DFT results

* orthorhombic CuTe: SCAN longitudinal elastic wave velocity 2.38 km s⁻¹, shear sound velocity 1.37 km s⁻¹, T_Debye 148 K
* SnMn₃ (P6₃/mmc): DFT-PBEsol longitudinal elastic wave velocity 5.36 km s⁻¹, shear sound velocity 2.72 km s⁻¹, T_Debye 376 K
* PtAs₂ (Pa3̄): OFR2 longitudinal elastic wave velocity 5.10 km s⁻¹, shear sound velocity 2.97 km s⁻¹, T_Debye 373 K; vs lab value: Debye temperature = 325 K (approximate)
* cubic SrF₂ (Fm3̄m): BLYP longitudinal elastic wave velocity 5.06 km s⁻¹, shear sound velocity 2.76 km s⁻¹, T_Debye 355 K; vs lab value: longitudinal speed of sound = 5.208 km/s (fluorite, 300 K, Hill average of single-crystal constants, ultrasonic pulse), transverse speed of sound = 2.84 km/s (fluorite, polycrystal), Debye temperature = 378 K (cubic, single crystal)
* orpiment (As₂S₃): revTPSS longitudinal elastic wave velocity 2.87 km s⁻¹, shear sound velocity 1.80 km s⁻¹, T_Debye 174 K; vs lab value: As2S3 (amorphous): longitudinal speed of sound = 2.6 km/s (298 K), transverse speed of sound = 1.49 km/s (290 K), Debye temperature = 171 K (from elastic constants, sound velocities)
* Ru₄EuSb₁₂ (Im3̄): r2SCAN+D4 longitudinal elastic wave velocity 4.58 km s⁻¹, shear sound velocity 2.51 km s⁻¹, T_Debye 288 K; vs lab value: Debye temperature = 262 K (filled skutterudite, single crystal, calorimetric, with separate Einstein mode)
* rocksalt RbI: BLYP longitudinal elastic wave velocity 2.11 km s⁻¹, shear sound velocity 1.20 km s⁻¹, T_Debye 102 K; vs lab value: longitudinal speed of sound = 2.24 km/s (B1, polycrystal), transverse speed of sound = 1.198 km/s (298 K), Debye temperature = 103 K
* CeB₆ (Pm3̄m): rev-vdW-DF2 longitudinal elastic wave velocity 8.32 km s⁻¹, shear sound velocity 5.02 km s⁻¹, T_Debye 744 K; vs lab value: Debye temperature = 381 K (298 K, from elastic constants)
* wurtzite InN: rVV10 longitudinal elastic wave velocity 5.35 km s⁻¹, shear sound velocity 2.81 km s⁻¹, T_Debye 368 K; vs lab value: Debye temperature = 660 K (wurtzite, calorimetric, calorimetry)
* face-centered cubic Au: revTPSS longitudinal elastic wave velocity 3.36 km s⁻¹, shear sound velocity 1.25 km s⁻¹, T_Debye 163 K; vs lab value: longitudinal speed of sound = 3.24 km/s (approximate), transverse speed of sound = 1.2 km/s (polycrystal, 295 K), Debye temperature = 170 K (3-layer polytype, calorimetric, Debye curve fitted where Cm = half of 3R)
* NaI (Fm3̄m): BEEF-vdW longitudinal elastic wave velocity 2.84 km s⁻¹, shear sound velocity 1.64 km s⁻¹, T_Debye 165 K; vs lab value: longitudinal speed of sound = 2.731 km/s (NaCl structure, polycrystal, derived from elastic constants and density, VRH average), transverse speed of sound = 1.518 km/s (NaCl structure, polycrystal, derived from elastic constants and density, VRH average), Debye temperature = 164 K (calorimetric, near 0 K, from T^3 law)
* zincblende AlP (F4̄3m): vdW-DF2 longitudinal elastic wave velocity 7.98 km s⁻¹, shear sound velocity 4.74 km s⁻¹, T_Debye 557 K; vs lab value: Debye temperature = 687 K (300 K)
* La₂O₆S (C2/c): LAK longitudinal elastic wave velocity 5.59 km s⁻¹, shear sound velocity 2.79 km s⁻¹, T_Debye 384 K; vs lab value: Debye temperature = 360 K (powder, calorimetric, common value for Y, La and Eu compounds, +/-50 K, heat-pulse calorimetry)
* PbMg₂ (Fm3̄m): rVV10 longitudinal elastic wave velocity 3.44 km s⁻¹, shear sound velocity 1.98 km s⁻¹, T_Debye 215 K; vs lab value: Debye temperature = 244 K (300 K)
* rocksalt RbCl (Fm3̄m): revTPSS longitudinal elastic wave velocity 2.99 km s⁻¹, shear sound velocity 1.68 km s⁻¹, T_Debye 163 K; vs lab value: longitudinal speed of sound = 3.07 km/s (298 K), transverse speed of sound = 1.657 km/s (NaCl structure, polycrystal, derived from elastic constants and density, VRH average), Debye temperature = 168.8 K (NaCl structure, from elastic constants, near 0 K)
* fcc Pd: RPBE longitudinal elastic wave velocity 4.26 km s⁻¹, shear sound velocity 1.94 km s⁻¹, T_Debye 256 K; vs lab value: longitudinal speed of sound = 4.57 km/s (ultrasonic), transverse speed of sound = 1900 m/s (fcc), Debye temperature = 275 K (fcc, calorimetric, approximate)
* LaTi2Al20 (Fd-3m): vdW-DF-cx longitudinal elastic wave velocity 7.28 km s⁻¹, shear sound velocity 4.42 km s⁻¹, T_Debye 563 K
* Nb₂CAs MAX phase (P6₃/mmc): LAK longitudinal elastic wave velocity 6.93 km s⁻¹, shear sound velocity 4.04 km s⁻¹, T_Debye 542 K; vs lab value: Debye temperature = 520 K (211 MAX phase, calorimetric)
* alunite (KAl₃S₂O₁₄H₆): revTPSS longitudinal elastic wave velocity 6.45 km s⁻¹, shear sound velocity 4.08 km s⁻¹, T_Debye 611 K
* stibnite Sb₂S₃ (Pnma): optB88-vdW longitudinal elastic wave velocity 3.30 km s⁻¹, shear sound velocity 1.83 km s⁻¹, T_Debye 199 K; vs lab value: Debye temperature = 310 K (orthorhombic)
* Ir₂EuSi₂ (I4/mmm): DFT-PBE longitudinal elastic wave velocity 4.86 km s⁻¹, shear sound velocity 2.93 km s⁻¹, T_Debye 371 K; vs lab value: Debye temperature = 270 K (single crystal, calorimetric, low-temperature specific heat)
* B1 NaF: BLYP longitudinal elastic wave velocity 5.61 km s⁻¹, shear sound velocity 3.33 km s⁻¹, T_Debye 465 K; vs lab value: longitudinal speed of sound = 5.66 km/s (cubic, single crystal, 298 K), transverse speed of sound = 3.33 km/s (cubic, single crystal, 298 K), Debye temperature = 492 K (NaCl structure, 298 K, from elastic constants)
* B1 RbF: r2SCAN+D4 longitudinal elastic wave velocity 3.58 km s⁻¹, shear sound velocity 1.91 km s⁻¹, T_Debye 220 K; vs lab value: longitudinal speed of sound = 3.416 km/s (rock salt, 295 K, Hill average of single-crystal constants, ultrasonic pulse), transverse speed of sound = 1.82 km/s (rock salt, polycrystal), Debye temperature = 228 K
* LaAu2Ge2 (I4/mmm): LAK longitudinal elastic wave velocity 3.60 km s⁻¹, shear sound velocity 1.90 km s⁻¹, T_Debye 224 K
* D019 Mg₀.₇₅Cd₀.₂₅: revPBE longitudinal elastic wave velocity 4.30 km s⁻¹, shear sound velocity 2.36 km s⁻¹, T_Debye 276 K; vs lab value: Debye temperature = 290 K (measured at about half the Debye temperature)
* ZB InP: vdW-DF3-opt2 longitudinal elastic wave velocity 4.71 km s⁻¹, shear sound velocity 2.56 km s⁻¹, T_Debye 285 K; vs lab value: longitudinal speed of sound = 5.13 km/s, transverse speed of sound = 3.103 km/s (zincblende, 300 K, one of two shear modes), Debye temperature = 420 K (cubic, 300 K)
* Cu₃YBa₂O₇ (Pmmm): revTPSS longitudinal elastic wave velocity 5.72 km s⁻¹, shear sound velocity 3.13 km s⁻¹, T_Debye 436 K; vs lab value: longitudinal speed of sound = 4.2 km/s (ceramic, 300 K), transverse speed of sound = 2.6 km/s (ceramic, 300 K), Debye temperature = 380 K (p-type)
* rocksalt YS (Fm3̄m): DFT-r2SCAN longitudinal elastic wave velocity 5.87 km s⁻¹, T_Debye 362 K; vs lab value: longitudinal speed of sound = 5794 m/s, or 5.794 km/s (NaCl type, polycrystal), Debye temperature = 370 K (from elastic constants, calculated from measured sound velocities, sound velocity)
* chalcopyrite SnCdAs₂: optB88-vdW longitudinal elastic wave velocity 3.80 km s⁻¹, shear sound velocity 2.01 km s⁻¹, T_Debye 216 K; vs lab value: transverse speed of sound = 2.06 km/s, Debye temperature = 223 K (from elastic constants)
* C15 HfZn2 (Fd-3m): vdW-DF-cx longitudinal elastic wave velocity 4.41 km s⁻¹, shear sound velocity 2.44 km s⁻¹, T_Debye 322 K; vs lab value: Debye temperature = 289 K (cubic Laves phase, MgCu2 type, polycrystal, calorimetric, at 0 K, zero field)
* pyrite-type NiSe₂ (Pa3̄): BLYP longitudinal elastic wave velocity 3.95 km s⁻¹, shear sound velocity 2.14 km s⁻¹, T_Debye 264 K; vs lab value: Debye temperature = 297 K (calorimetric)
* carobbiite (KF): DFT (LDA) longitudinal elastic wave velocity 5.06 km s⁻¹, shear sound velocity 2.75 km s⁻¹, T_Debye 344 K; vs lab value: longitudinal speed of sound = 4.63 km/s (NaCl structure, polycrystal, derived from elastic constants and density, VRH average), transverse speed of sound = 2.59 km/s (at 298 K), Debye temperature = 335 K (from measurements near half the Debye temperature)